Simulation summary

- alpha-bismuth selenide, 2D slab, number of layers: 1: r²SCAN+rVV10 ionization energy 6.2 eV
- GaP (gallium phosphide), (110) facet, 7.8 Å thick layer: DFT-r2SCAN ionization energy 5.7 eV; vs observed: ionisation energy = 5.95 eV ((110) face)
- monoclinic Ga₂TeSe (Cm, no. 8), 2D slab, 2-layer stack: r²SCAN+D3(BJ) (remark: doubtful) ionization energy 4.9 eV
- orthorhombic Si₂N₂O (disilicon dinitride oxide) (Cmc2₁, no. 36), (010) facet, 5.5 Å thick layer: DFT-PBE ionization energy 6.4 eV
- orthorhombic tridymite (silica) (C222₁, no. 20), (110) facet, 4.4 Å thick layer: DFT (LDA) ionization energy 8.7 eV; vs observed: SiO2 (amorphous): ionisation energy = 9.4 eV
- monoclinic SnPtS₂Se₂ (Pm, no. 6), 2D slab, 3-layer stack: vdW-DF-cx (remark: doubtful) ionization energy 6.1 eV
- rhombohedral BiSbSeTe₂ (R3m, no. 160), 2D slab, number of layers: 1: revPBE+D3(BJ) (remark: doubtful) ionization energy 5.0 eV
- LuF3 (P-3m1), (10-10) surface, 13.4 Å film: DFT-PBE ionization energy 8.9 eV
- MgO (magnesium oxide), (110) facet, 7.4 Å thick layer: DFT-PBEsol ionization energy 4.6 eV; vs observed: MgO (Fm-3m): ionisation energy = 6.7 eV (MIES)
- MgAl₂H₈ (magnesium alanate), neutral vacant Al site (Va_Al) in a sheet, 44 atoms per supercell: PBE+D3(BJ) (remark: doubtful) ionization energy 6.1 eV
- α-cristobalite-like carbon dioxide, (100) facet, 6.1 Å thick layer: DFT-PBE ionization energy 9.4 eV
- orthorhombic B₃NP₂ (Imm2, no. 44), (100) facet, 9.0 Å thick layer: vdW-DF-cx ionization energy 5.7 eV